{"formula": "rhombohedral antimony arsenide", "sg": "#160", "xc": "DFT (r2SCAN)", "average volume per atom [Å³/atom]": 27, "experiment": "SbAs (R-3m): volume 25.35 Å³/atom (diffraction)"}
{"formula": "rhombohedral cobalt titanate", "sg": "#148", "xc": "revTPSS", "a-axis length [Å]": 5.065, "lattice parameter c [Å]": 13.810, "experiment": "a = 5.068, c = 13.922 Å (ilmenite)"}
{"formula": "olivine-type beryllium aluminate", "xc": "hybrid DFT (HSE06)", "C33 [GPa]": 533, "C44 [GPa]": 149, "C66 [GPa]": 147}
{"formula": "α-Li2IrO3", "sg": "C2/m", "xc": "r2SCAN0", "bulk modulus B [GPa]": 112, "experiment": "bulk modulus 106 GPa (single crystal, synchrotron single-crystal XRD to 3.8 GPa)"}
{"formula": "trigonal palladium thiophosphate", "sg": "#164", "xc": "optB88-vdW", "a-axis length [Å]": 6.920, "lattice parameter c [Å]": 7.342, "experiment": "a = 6.836, c = 7.239 Å (trigonal, single crystal)"}
{"formula": "Ti2Ga", "sg": "P63/mmc", "xc": "vdW-DF2", "average volume per atom [Å³/atom]": 17, "experiment": "volume 16.15 Å³/atom (diffraction)"}
{"formula": "Mo2C", "sg": "Pbcn", "xc": "revPBE", "average volume per atom [Å³/atom]": 13}
{"formula": "orthorhombic NiLuC₂", "sg": "#38", "xc": "LAK", "ΔHf [eV atom⁻¹]": -0.3}
{"formula": "tetragonal zinc antimonate", "sg": "#136", "xc": "r2SCAN0", "ΔHf [eV atom⁻¹]": -1.6}
{"formula": "orthorhombic cobalt gallate", "sg": "#74", "case": "on the r2SCAN+U structure", "xc": "G₀W₀@HSE06", "calculated direct gap Eg^dir [eV]": 3.35}
{"formula": "cubic SnZrPd₂", "sg": "#225", "xc": "MACE-MPA-0 (a learned potential that was trained on PBE), at its own relaxed structure and not DFT's", "ΔHf [eV atom⁻¹]": -0.7}
{"formula": "A15 V₃Ge", "sg": "#223", "xc": "AM05", "a-axis length [Å]": 4.699, "experiment": "a = 4.769 Å (beta-W type (A15), X-ray diffraction)"}
{"formula": "fluorite cadmium fluoride", "sg": "#225", "xc": "DFT (r2SCAN)", "calculated direct gap Eg^dir [eV]": 4.26, "experiment": "smallest direct gap 8.4 eV"}
{"formula": "monoclinic lithium orthoborate", "sg": "#14", "xc": "r2SCAN+D3", "ΔHf [eV atom⁻¹]": -2.5}
{"formula": "monoclinic Zn₂MoO₇Se", "sg": "#4", "xc": "DFT (r2SCAN)", "ΔHf [eV atom⁻¹]": -1.6}
{"formula": "thortveitite-type manganese pyrophosphate", "sg": "#12", "xc": "revPBE+D3", "remark": "D3 may have made this false", "ΔHf [eV atom⁻¹]": -2.0}